At the B3LYP level, MoPt2-type VPt2 shows a volume of 15.5 Å³/atom. Experiment gives VPt2 (Immm) a volume of 14.39 Å³/atom (diffraction).
At the MS2 level, matlockite-type BaClF shows a volume of 23.3 Å³/atom. Experiment gives it a volume of 23.56 Å³/atom (diffraction).